| Formula | Space group | System | Theory | Remark | Result | experimental value |
|---|---|---|---|---|---|---|
| tetragonal MnPt₉Ta₂ | P4/mmm, no. 123 | - | SevenNet-l3i5 (machine-learned potential) | - | second-order elastic constant C44 58.94 GPa; VRH Poisson's ratio 0.381; polycrystalline longitudinal sound velocity 4.034 km s⁻¹; vt (polycrystal) 1.770 km s⁻¹; ΘD (elastic) 236.4 K | - |
| monoclinic BaO₃Ru | P2₁/m, no. 11 | same cell size and shape as SrRuO₃ | HSEsol | - | computed electronic band gap 1.48 eV | - |
| InAl5P3Sb3 | P3m1 | +0.8% biaxial strain in the (0001) plane | PET-OMat-S (machine-learned potential) | - | volume 26.4 Å^3/atom | - |
| tetragonal CrCu₂Se₄Sn | I-42m, no. 121 | - | PET-OMat-S (machine-learned potential) | - | ΔHf -0.25 eV atom⁻¹ | - |
| Si3C4 | C2/m | +3% shear strain between [100] and [010] | GFN1-xTB (tight binding) | - | direction-averaged hole mass mh (harmonic mean) 0.590 m_e; E(ε) − E(0) 4.767 meV/atom; shear stress component 4.805 GPa | - |
| tetragonal Ga₂Mn₅Pb | I-4m2, no. 119 | - | r2SCAN | not the ground state | N(E) within ~0.4 eV of EF 0.701 states/eV per atom; largest atomic spin magnetic moment 4.060 μB | - |
| cubic Cu₃Nb | Fm-3m, no. 225 | - | LDA | - | N(E) within ~0.2 eV of EF 0.374 states/eV per atom; average electron speed at the Fermi level 4.073 10⁵ m/s | - |
| monoclinic MoW₆ | C2/m, no. 12 | 3 GPa | r2SCAN | - | longest center-to-vertex distance in the W coordination polyhedron 2.742 Å; ΔV/V -0.933 % | - |
| Sc4RhCu2In | R-3m | - | PET-OMat-S (machine-learned potential) | - | second-order elastic constant C44 34.45 GPa; VRH Poisson's ratio 0.322; polycrystalline longitudinal sound velocity 4.865 km s⁻¹; vt (polycrystal) 2.493 km s⁻¹; ΘD (elastic) 314.1 K | - |
| tetragonal MoO₆W | P4mm, no. 99 | biaxial ε∥ = -3%, (001) plane | r2SCAN | without LO-TO splitting | highest optical phonon frequency at Γ 1110 cm^-1 | - |
| triclinic AlIn₃O₁₂Y₄ | P-1, no. 2 | - | PBEsol | - | computed Eg (direct) 3.147 eV | - |
| Cr4AlN3 | P63/mmc | - | MS1 | doubtful: it includes the strain energy of another functional's geometry | ΔHf -0.45 eV atom⁻¹ | - |
| orthorhombic PtSeTe | Pmn2₁, no. 31 | - | SCAN+rVV10 | - | computed electronic band gap 0.00 eV | - |
| tetragonal SnTiO3 | P4mm | - | AM05 | - | ΔHf -2.33 eV atom⁻¹ | - |
| monoclinic Se₄Sn₃ | C2/m, no. 12 | 4.5 GPa | optB88-vdW | - | N(E) within ~0.2 eV of EF 0.343 states/eV per atom | - |
| In6N2P3Sb | Pm | -0.5% biaxial strain in the (010) plane | HSE06 | - | computed electronic band gap 0.00 eV | - |
| tetragonal Fe₂NNiZn | P4/mmm, no. 123 | - | PBEsol | - | second-order elastic constant C13 121.6 GPa; second-order elastic constant C33 363.4 GPa; second-order elastic constant C44 82.97 GPa; largest atomic spin magnetic moment 1.821 μB; VRH Poisson's ratio 0.293; polycrystalline longitudinal sound velocity 6.372 km s⁻¹ | - |
| orthorhombic Ge₂Nb | Pnma, no. 62 | - | r2SCAN | - | mass per unit volume 7.742 g/cm^3; mean nearest-neighbor separation 2.639 Å; unit-cell parameter a 6.476 Å; b 3.507 Å; lattice parameter c 8.997 Å; ⟨dNN⟩ (Nb site, 9-fold coordination) 2.757 Å | Ge2Nb (CrSi2 type, P6222): density 8.295 g/cm³ (X-ray density) |
| rhombohedral Al₂GaNi₄Y | R-3m, no. 166 | - | LDA | - | ΔHf -0.54 eV atom⁻¹ | - |
| monoclinic I₆MnRu | C2/m, no. 12 | - | rev-vdW-DF2 | - | N(E) within ~0.2 eV of EF 0.868 states/eV per atom; spin polarization around the Fermi energy 6.52 %; largest atomic spin magnetic moment 3.821 μB | - |
| hexagonal S₈W₃Zr | P-6m2, no. 187 | same cell size and shape as W₃VS₈ | rSCAN | - | N(E) within ~0.4 eV of EF 0.122 states/eV per atom | - |
| trigonal BiCr₂Te₆ | P-31m, no. 162 | NM calculation | HLE17 | - | N(E) within ~0.4 eV of EF 1.237 states/eV per atom | - |
| orthorhombic GeLi₂O₃ | Imm2, no. 44 | - | HSEsol | - | computed Eg (direct) 4.827 eV | GeLi2O3 (Cmc21): optical gap 6.0 eV |
| C6H6O7 | P212121 | at 0.5 GPa | HSE06+D3(BJ) | - | computed Eg (direct) 6.279 eV | - |